Calculated properties

DFT-r2SCAN run on Y3MgIn [Cmcm] (remark: the magnetic order is undecided) finished: net magnetic moment μ = 0.25 Bohr magnetons per atom
DFT-HSE06 run on Cu2ZnSiSe2S2 [C2] finished: theoretical direct gap E_g^dir = 2.07 eV, bandgap calculated with spin–orbit coupling (SOC) = 2.04 eV
r2SCAN+rVV10 run on Cu2MgSnTe4 [I-42m], (001) slab, another cut (remark: may be polar) finished: specific surface energy = 0.88 J m-2
DFT-r2SCAN run on perovskite europium titanate [Pm-3m] (remark: the magnetic order is undecided) finished: net magnetic moment μ = 0.00 Bohr magnetons per atom; vs expt.: EuTiO3 (I4/mcm): saturation moment per atom 1.386 μB (powder, in a saturating field, 1.3 K, saturation magnetisation above 1.4 T)